Formula  Space group  System  lab value  Theory  Volume [Å³/atom]
Ir1 Ni1 W2  Pmm2  -3% uniaxial strain along [100]  -  r²SCAN  14
K3ZnF6  P-1  +3% biaxial strain in the (001) plane  -  HSE06  17
Al2 Cu2 Pt1  Cm  -  -  r²SCAN  13
manganese disulfide (MnS$_{2}$)  R$\bar{3}$m  +1.2% biaxial strain in the (0001) plane  unstrained MnS2 (Pa-3): volume 18.76 Å³/atom (diffraction)  r2SCAN+rVV10  20
Zr4SnC2Se  P-6m2  -  -  MACE-MPA-0 (machine-learned potential)  17
zinc oxide (ZnO)  P3m1  -2.4% biaxial strain in the (0001) plane  unstrained ZnO (P63mc): volume 11.90 Å³/atom (298 K, diffraction)  PBEsol  11
Mn2NiAl3  P4/mmm  -  -  MACE-MPA-0 (machine-learned potential)  13
La2AlTe  P4/mmm  -  -  PET-OMat-S (machine-learned potential)  33